Calculated properties

ordered chalcopyrite ZnSnP₂ by vdW-DF3-opt2 → c33 104 GPa, c44 51.5 GPa, c66 51.4 GPa
SrIn₂As₂ (P6₃/mmc, hexagonal) by revPBE+D3 → cell parameter a 4.225 Å, unit cell dimension c 18.034 Å [lab value: a = 4.222, c = 18.11 Å (hexagonal EuIn2P2 type, single crystal, 200 K, single-crystal X-ray diffraction)]
tenorite (CuO) by r2SCAN+rVV10 (remark: with HSE06's ε∞) → highest vibrational frequency at Γ including longitudinal-transverse optical splitting 655 1/cm
o-Ni₄B₃ by r2SCAN+rVV10 → E_coh 5.80 eV atom⁻¹
zinc-blende HgTe by LAK → heat of formation -0.03 eV atom⁻¹ [lab value: formation enthalpy = -7.6 kcal/mol, or -0.165 eV/atom (298 K)]
RbY(TeO3)2 (Pnma) by rev-vdW-DF2 → cell parameter a 13.633 Å, b 6.118 Å, unit cell dimension c 8.467 Å [lab value: a = 13.728, b = 6.041, c = 8.632 Å (298 K, diffraction, on the paper's own axes)]
KSi₂P₃ (C2/c, monoclinic) by HSEsol → atomic volume 22.1 Å³/atom [lab value: volume = 22.44 Å³/atom (296 K, diffraction)]
CrF₂ (P2₁/c, monoclinic) by rev-vdW-DF2 → calculated direct band gap 1.35 eV
CoGa2O4 (Imma) by r2SCAN → atomic volume 10.2 Å³/atom
AlB2-type HfB₂ (P6/mmm, hexagonal) by vdW-DF3-opt2 → cell parameter a 3.133 Å, unit cell dimension c 3.479 Å [lab value: a = 3.142, c = 3.476 Å]
δ′-LiAl3 (Pm-3m) by r2SCAN → c33 147 GPa, c44 45.6 GPa, c66 45.6 GPa
Co₃O₄ (Fd3̄m, cubic) by B3LYP → bulk elastic modulus 217 GPa [lab value: bulk modulus = 190 GPa]
PtHg (P4/mmm, tetragonal) by LAK → heat of formation 0.25 eV atom⁻¹
chalcopyrite CuGaS₂ by r2SCAN+rVV10 → εs 9.7 [lab value: static permittivity = 7.6]
Co2Al5 (P63/mmc) by r2SCAN → cell parameter a 7.602 Å, unit cell dimension c 7.514 Å [lab value: a = 7.68, c = 7.61 Å (D8_11 type)]
δ-TiH₂ by vdW-DF3-opt2 → magnetization M 0.00 Bohr magnetons per atom